DFT results

crystal  space group  system  method  remark  result  lab value
orthorhombic CsCuS4(001)  P212121, #19  -  r²SCAN+rVV10  -  valence band maximum below the vacuum level 3.86 eV  -
triclinic Cd8Hg7OsSe8Te8  P1, #1  -  r²SCAN+rVV10  -  shear modulus 11 GPa; tensile modulus 30 GPa  -
orthorhombic Gd2PbRh2  Cmmm, #65  -  r²SCAN+rVV10  the magnetic order is undecided  net spin moment 0.00 Bohr magnetons per atom  -
orthorhombic AlPd4Si  Pmc21, #26  -  DFT (r2SCAN)  -  net spin moment 0.00 Bohr magnetons per atom  -
monoclinic Ga2PPd8  C2/m, #12  -  DFT (r2SCAN)  -  cell volume per atom 14.8 Å³ per atom  -
CsMo6Te7  R-3  (10-11) surface  RPBE  -  work function φ 3.98 eV  -
tetragonal CaFeGe2Mn  P4/nmm, #129  -  DFT (r2SCAN)  -  shear modulus 48 GPa; tensile modulus 119 GPa  -
Ga  Cmce  (131) surface  DFT (r2SCAN)  -  work function φ 4.49 eV  Ga (Cmce): work function = 4.32 eV (polycrystal, photoelectric effect)
Ca7PbZr8(BO3)16  R-3  -  PBE0  -  crystal density 3.89 g cm⁻³; decomposition energy ΔEd (compound minus competing phases) 11 meV atom⁻¹  -
orthorhombic HgO4S  Pmn21, #31  -  DFT (r2SCAN)  -  E_form -1.14 eV per atom  formation enthalpy = -707.5 kJ/mol (298 K)
orthorhombic B2MoNi(210)  Pnma, #62  -  RPBE  on (210), next to B, Mo and Ni, at a higher saddle than the lowest, with the bond at 1.83 Å  transition-state energy ETS for dissociative adsorption of N2 with the RPBE functional 1.04 eV  -
cubic NiRh2Sn  Fm-3m, #225  -  DFT (r2SCAN)  -  cell volume per atom 14.5 Å³ per atom  volume = 14.44 Å³/atom (diffraction)
Pb4Zr3TiO12  Pm  neutral Ti vacancy, Ti-rich  DFT (r2SCAN)  -  formation energy E_f 12.94 eV  -
CuAu-ordered GaInSb2  -  -  r²SCAN+rVV10  -  E_form -0.18 eV per atom  -
monoclinic BBiO3  P21/c, #14  start: r²SCAN  GW (G0W0 from r²SCAN)  -  calculated VBM–CBM gap 5.13 eV  -
orthorhombic BrKO2S(001)  Pmmn, #59  -  r²SCAN+rVV10  -  surface energy γ 0.17 J m⁻²  -
post-titanite CaGe2O5  -  -  r²SCANh  -  calculated VBM–CBM gap 4.79 eV  -
Mg3MoN4  Pmn21  -  hybrid DFT (HSE06)  -  calculated direct band gap 4.34 eV  -
NaPm3Se4  Pm-3m  -  r²SCAN+rVV10  -  E_form -2.07 eV per atom  -
triclinic As12Be8CP4Sn7  P1, #1  -  r²SCANh  -  calculated VBM–CBM gap 1.08 eV  -
zircon (O4SiZr)  -  -  DFT (r2SCAN)  -  self-trapped hole level depth 1.27 eV; STH binding energy 0.324 eV  -
orthorhombic Al5Ge5V2(011)  Cmcm, #63  -  DFT (PBEsol)  -  surface energy γ 1.23 J m⁻²  -
orthorhombic Mo3NbTa4  Pmmm, #47  -  DFT (r2SCAN)  -  calculated VBM–CBM gap 0.00 eV  -
tetragonal Ca3O4Sr  I4/mmm, #139  -  the study of doping limits (r²SCAN, against HSE06's band edges)  -  p-type Fermi-level pinning energy above the valence-band maximum 0.10 eV; n-type pinning energy below the CBM 0.14 eV  -
hexagonal N3Ti4Zn  P63/mmc, #194  -  r²SCAN, harmonic  -  minimum optical phonon frequency at q = 0 (r2SCAN, imaginary given as negative) 54 cm-1; highest Γ-point phonon frequency without LO-TO splitting (r2SCAN) 594 cm-1; minimum r2SCAN phonon frequency at cell-doubling zone-boundary points (negative if imaginary) 32 cm-1; frequency of the most unstable phonon mode from r2SCAN (negative, or 0 if all modes are stable) -25 cm-1; highest lattice vibrational frequency from the r2SCAN meta-GGA 617 cm-1  -
monoclinic O5Sn2W  P21/c, #14  interstitial hydrogen atom  the study of a defect in HSE06 (with r²SCAN+rVV10's lattice and size correction)  -  defect acceptor ionization energy EA − EV calculated with HSE06 2.67 eV; HSE06 energy separation between the deepest defect level and the nearest band edge 0.86 eV; interstitial H donor level below the CBM (HSE06) 0.86 eV; E_f(H_i⁺, EF = E_VBM) from HSE06 referenced to H2(g) -0.90 eV  -
α-AgMgSb(310)  -  -  DFT (r2SCAN)  -  surface energy γ 0.63 J m⁻²  -
FeGe2  I4/mcm  -  DFT (r2SCAN)  -  cell volume per atom 14.3 Å³ per atom  -
La6Ir2Pt  P-31m  (2-1-12) surface  DFT (PBEsol)  -  surface energy γ 0.82 J m⁻²  -
MgHf3N4  Cmmm  rich: N  DFT (r2SCAN)  -  surface energy γ of the lowest-energy face in its most stable termination at the nitrogen-rich limit 1.23 J m⁻²; WF of the most easily formed facet in its most stable termination at the nitrogen-rich chemical potential limit 3.30 eV  -
monoclinic C6HfNb5  C2/m, #12  -  DFT (PBEsol)  -  shear modulus 213 GPa; tensile modulus 520 GPa  -
Cs3SbI  C2/m  (110) surface, slab: large  the study of adsorption in HSE06 (starting from r²SCAN+rVV10's structures)  -  E_ads of CO (HSE06) -0.33 eV  -